Computed values

Q: What does HSE06 give for CaLuSi₂ (space group Amm2)?
A: The lowest zone-center optical phonon frequency (negative if imaginary) is 137.8 cm⁻¹.

Task: estimate the LDA result for PbH₃BrClF (space group Pnma).
Answer: hole conductivity effective mass (directional harmonic mean) 2.573 m_e

Q: What does HSE06 give for CoPtNi₂Si₄ (space group I4mm) (-1.2% equibiaxial strain in (001))?
A: The electronic DOS in a window of about ±0.2 eV centered on the Fermi energy is 0.187 states/eV per atom, the E(ε) − E(0) is 3.574 meV/atom and the direction-averaged in-plane stress σ_ip (positive for tension) is -4.061 GPa.

Task: estimate the rMS-RPBEl result for Ni₇PdAl₄ (space group Pm) (remark: doubtful: it includes the strain energy of another functional's geometry).
Answer: ΔE_f -0.55 eV atom⁻¹

Experimentally, MnPd (P4/mmm) has a band gap of 0 eV (metallic, no gap).
Task: estimate the WC result for B2 MnPd (remark: not the ground state).
Answer: calculated VBM–CBM gap 0.00 eV

Q: What does LDA give for stannic selenide (space group R-3m) (lattice parameters set to ZrSe₂ values)?
A: The bulk modulus K is 37 GPa.

In experiments on unstrained ScCuO2 (3-layer polytype, R-3m), the optical gap is 3.88 eV (powder, UV-vis absorption spectra).
Task: estimate the HSE06 result for delafossite ScCuO₂ (space group R-3m) (+1.5% equibiaxial strain in (11-20)).
Answer: calculated VBM–CBM gap 3.64 eV

Task: estimate the r2SCAN result for Hg₂Cd₅S₇ (space group I-4m2) (remark: doubtful).
Answer: average high-frequency dielectric constant 6.522 and orientationally averaged refractive index in the long-wavelength limit 2.554